crystal	symmetry	system	method	remark	result	observed
(11-20)-oriented Cd1 Mg1 S2 surface	P3m1, No. 156	t_film = 8.1 Å	HSE06@PBE	-	calculated smallest direct gap 3.599 eV	-
(010)-oriented Ge2 Si2 Ta1 W1 surface	Amm2, No. 38	t_film = 9.3 Å	PBEsol	-	surface energy 2.2 J/m²	-
(11-20)-oriented Ga1 In1 Sb2 surface	P3m1, No. 156	t_film = 4.5 Å	PBEsol	-	mean distance to the nearest neighbour 2.649 Å; distance between the film's outermost nuclei 3.028 Å; shortest distance between two atoms 2.604 Å	-
epsilon-zirconium dihydride	-	neutral v_{Zr} center, 24-atom cell, H-rich growth conditions	r2SCAN	doubtful: the cell, or its vacuum, may be too small for this result	formation energy 0.9 eV	-
Sb2Te3 (antimony tritelluride)	R-3m, No. 166	-	LDA	-	volume 31 Å³ per atom	volume = 31.24 Å³/atom (diffraction)
Cd1 Hg1 S4 Zn2	Pm, No. 6	-	PBEsol	doubtful	mean electronic relative permittivity 7.291	-
Ge1 N2 O1 Si1	P1, No. 1	-	r2SCAN	-	calculated widest gap near the Fermi level 4.471 eV; calculated gap between filled and empty levels 4.471 eV	-
(001)-oriented α-cristobalite-like carbon dioxide surface	-	t_film = 9.9 Å	BLYP	doubtful: it includes the strain energy of another functional's geometry	surface energy -0.9 J/m²	-
Nb (niobium metal)	-	(111) facet, t_film = 7.6 Å	PBEsol	-	density of states within about 0.2 eV of the Fermi level 1.084 states/eV per atom	-
(10-10)-oriented N3 Ti2 Zr1 surface	P-3m1, No. 164	t_film = 10.6 Å	PBEsol	-	surface energy 2.9 J/m²	-
(001)-oriented Ba2 Ir1 O4 surface	I4/mmm, No. 139	t_film = 19.6 Å	LDA	-	density of states within about 0.2 eV of the Fermi level 0.479 states/eV per atom	-
Ge1 Nb2 Se1	Imm2, No. 44	-	PET-MAD-S 1.6 (machine-learned potential)	-	lowest optical phonon at the zone centre (negative if imaginary) 142.2 cm⁻¹	-
Cr1 Si2 V5	P-4m2, No. 115	-	r2SCAN	-	calculated band gap 0.0 eV	-
SnGe	P3m1	(11-20) surface, 6.5 Å film, hydrogen-capped	PBEsol+D3(BJ)	-	ionization energy 4.6 eV	-
AlPO4 (aluminum orthophosphate)	P21, No. 4	(001) facet, t_film = 13.5 Å	HSE06@PBE	-	calculated band gap 6.4 eV	bulk AlPO4 (phase not stated): optical gap = 8.1 eV
Mo1 Re1 S4 Se4 W2	-	two-dimensional crystal	PBEsol	-	mean distance to the nearest neighbour 2.426 Å; height between the outermost atoms 3.466 Å; lattice constant a 3.223 Å; lattice constant b 11.01 Å; mean distance from S to its 3 nearest neighbours 2.386 Å; mean distance from Se to its 3 nearest neighbours 2.526 Å	-